Computed values

formula, space group, case, theory, remark, result, lab value
Co3Pt3Al2, Fmmm, no spin, WC, -, density of states within about 0.4 eV of the Fermi energy 1.251 states/eV per atom, -
Sb2Te3 (antimony telluride), -, "two-dimensional structure, ε_biax = -1.5% in plane", PBE, -, strain energy Es 3.591 meV atom⁻¹; mean in-plane 2D stress (positive = tensile) -1.219 N/m, -
alpha-GeTe, R3m, "+1.5% uniaxial strain along [11-20], other dimensions held", LDA, -, strain energy Es 1.948 meV atom⁻¹; stress along the uniaxial loading direction (positive for tension) 1.585 GPa, -
Ni3Co5Fe8, P2/m, biaxially strained by -0.8% in the (001) plane, PBEsol, -, net magnetization 2.1 Bohr magnetons per atom, -
TiIrO4, Cmmm, +0.5% uniaxial strain along [001], LDA (VWN), -, calculated band gap Eg 0.0 eV, -
Heusler InAg2La, -, biaxially strained by +3% in the (110) plane, SCAN, -, cell volume per atom 24 Å3/atom, unstrained InAg2La (Fm-3m): volume 22.90 Å³/atom (diffraction)
LaGe2TaO6, P4/mmm, -, PBEsol, -, density of states within about 0.2 eV of the Fermi energy 0.297 states/eV per atom, -
ZnGeSi2O7, C2, -, PBEsol, -, ρ 4.472 g/cm³; avg. NN distance rNN 1.681 Å; lattice parameter along the a axis 6.435 Å; b lattice parameter 7.958 Å; c-axis lattice parameter 4.586 Å; β (conventional cell) 104.5 deg, -
Li6CTe, P-6m2, -, PBE, -, density of states within about 0.2 eV of the Fermi energy 0.105 states/eV per atom, -
AsGa3N4, P3m1, -, GW (G0W0@PBE), -, calculated band gap Eg 0.4 eV, -
ordered Si1.5Ge0.5C, Cm, biaxially strained by +0.75% in the (001) plane, PET-MAD-S 1.6 (machine-learned potential), -, strain energy Es 1.334 meV atom⁻¹; mean in-plane stress σ∥ (positive = tensile) 2.065 GPa, -
NaLuS2 (sodium lutetium sulfide), R-3m, -, PBE, without LO-TO splitting, highest optical phonon frequency at Γ 278 cm^-1, -
W2Ti2Si3Ge, Pmm2, +2% biaxial strain in the (010) plane, SCAN, -, density of states within about 0.2 eV of the Fermi energy 0.404 states/eV per atom, -
NbTi2N3, Cmcm, -, vdW-DF-cx, -, cell volume per atom 10 Å3/atom, -
FePd (iron palladium), R-3m, -, PBE, -, net magnetization 1.6 Bohr magnetons per atom, "Fe0.5Pd0.5 (alloy, Fm-3m): saturation moment per atom 1.586 μB"
Ni3Pd3FeMn, Pmm2, -, PET-OMat-S (machine-learned potential), -, frequency of the lowest Γ-point optical mode (negative values denote imaginary frequencies) 107.7 cm^-1, -